1. monoclinic ordered ZnSe0.5Te0.5 (No. 6): DFT (PBE) electron effective mass 0.10 electron masses
2. trigonal B2NP (No. 156): DFT (PBE) electron effective mass 0.42 electron masses
3. cubic potassium iodoplatinate (No. 225): PET-OMat-S (machine-learned potential) volume 41.2 Å³ per atom; vs observed: K2PtI6 (P4/mnc): volume 37.90 Å³/atom (diffraction)
4. tetragonal HgZnSiS4 (No. 82), fixed HgZnSiSe4 cell: DFT (PBE) bulk modulus 23 GPa
5. trigonal sulphur (No. 152): PBE+D3 lowest optical phonon at the zone centre (negative if imaginary) 97.56 cm⁻¹
6. HfGeTi2O8 (Pmm2), +2.25% shear strain between [010] and [001]: PET-OMAD-S+D3(BJ) (machine-learned potential) (remark: doubtful: it relaxed to a cell whose proportions differ from the given one's by over 8%) energy relative to the unstrained cell -10.34 meV/atom, shear stress 3.136 GPa
7. monoclinic ordered HgS0.25Se0.25Te0.5 (No. 6), under 1.5 GPa pressure: DFT (PBE) volume 31.6 Å³ per atom
8. monoclinic ZrMn9O15 (No. 8): PBE+U lattice constant a 9.418 Å, lattice constant b 5.432 Å, lattice constant c 11.09 Å, β of the conventional cell 102.5 °
9. Fe3CoPtNi (P4mm): MACE-MPA-0 (machine-learned potential) (remark: without LO-TO splitting) highest zone-center phonon 231 cm⁻¹
10. rhombohedral Ti4MoC5 (No. 166): SCAN calculated band gap 0.00 eV
11. tetragonal ordered CsCl0.5Br0.5 (No. 99), under biaxial strain of -1.5% in the (001) plane: DFT (PBEsol) electron effective mass 0.33 electron masses
12. trigonal ordered Hf0.5Zr1.5VN3 (No. 164): DFT (r2SCAN) (remark: doubtful) density of states within about 0.4 eV of the Fermi level 0.605 states/eV per atom
13. trigonal ordered CuIn0.5Ga0.5O2 (No. 164): DFT (PBE) (remark: doubtful) hole mass (harmonic mean over directions) 3.073 m_e
14. orthorhombic ordered In0.2Al0.8As0.8Sb0.2 (No. 44), +2.4% strain applied along the [100] axis: MACE-MPA-0 (machine-learned potential) energy relative to the unstrained cell 3.447 meV/atom, uniaxial stress, positive in tension 1.779 GPa
15. Al2ZrO5 (Cmcm), +2% biaxial strain in the (001) plane: DFT (PBEsol) (remark: doubtful) electron effective mass 4.74 electron masses
16. monoclinic Pt3Se2Te4 (No. 12), C2/m configuration, 50% heteroatomic pairs: r2SCAN+D3(BJ) formation energy -0.42 eV per atom
17. cubic K2TlIn (No. 216), -1.6% strain applied along the [110] axis: DFT (PBE) density 4.808 g/cm³, mean distance to the nearest neighbour 3.509 Å, shortest distance from K to its first shell of neighbours 3.531 Å, longest distance from K to its first shell of neighbours 3.561 Å, mean transverse strain 0.625 %
18. tetragonal CrMoO6 (No. 123), fixed WMoO6 cell: PW91+U calculated band gap 0.00 eV
19. tetragonal ScAlAs2 (No. 123): SevenNet-l3i5 (machine-learned potential) volume 19.9 Å³ per atom
20. trigonal ordered WZrS2.5Se1.5 (No. 156): rev-vdW-DF2 (remark: doubtful: it includes the strain energy of another functional's geometry) formation energy -1.04 eV per atom
21. Mn2HfTiO6 (R3): DFT-LDA formation energy -2.74 eV per atom
22. trigonal ordered In0.75Ga0.25Se0.5S0.5 (No. 156), under biaxial strain of -1.5% in the (0001) plane: PBE+D3 calculated smallest direct gap 0.752 eV
23. alpha-cristobalite silicon dioxide: SevenNet-l3i5 (machine-learned potential) energy relative to the I-42d structure 2.80 meV/atom
24. monoclinic Sc3AlO6 (No. 8), +1.6% strain along [010], no Poisson relaxation: DFT (PBE) (remark: doubtful) hole mass (harmonic mean over directions) 2.671 m_e